{"compound": "tetragonal tin(IV) nitride", "space_group": "I4_1/amd", "method": "RPBE", "calculated widest band gap in the vicinity of the Fermi level [eV]": 0.561, "calculated energy gap between occupied and unoccupied states [eV]": 0.561, "measured": "Sn3N4 (Fd-3m): band gap 1.6 eV (powder, soft X-ray absorption and emission spectroscopy)"}
{"compound": "Ga2S2Te", "space_group": "I41md", "system": "neutral S vacancy, 30-atom cell", "method": "HSE06@PBE", "calculated widest band gap in the vicinity of the Fermi level [eV]": 2.307, "calculated energy gap between occupied and unoccupied states [eV]": 2.307}
{"compound": "trigonal InAlPAs", "space_group": "P3m1", "system": "neutral V(As) defect (site 3 of 3), 36-atom cell", "method": "hybrid DFT (HSE06)", "remark": "doubtful: differences from other cells or methods may come from unequal k-meshes, smearings or other settings", "calculated widest band gap in the vicinity of the Fermi level [eV]": 0.393, "total magnetic moment per cell [μB]": 1, "highest spin magnetic moment among all atomic sites [μB]": 0.077}
{"compound": "orthorhombic Cs4AgAu3O4", "space_group": "Fmm2", "system": "Pb(Au) defect (site 1 of 2), 1 in 9", "method": "DFT (PBEsol)", "calculated widest band gap in the vicinity of the Fermi level [eV]": 1.011, "calculated energy gap between occupied and unoccupied states [eV]": 0.110}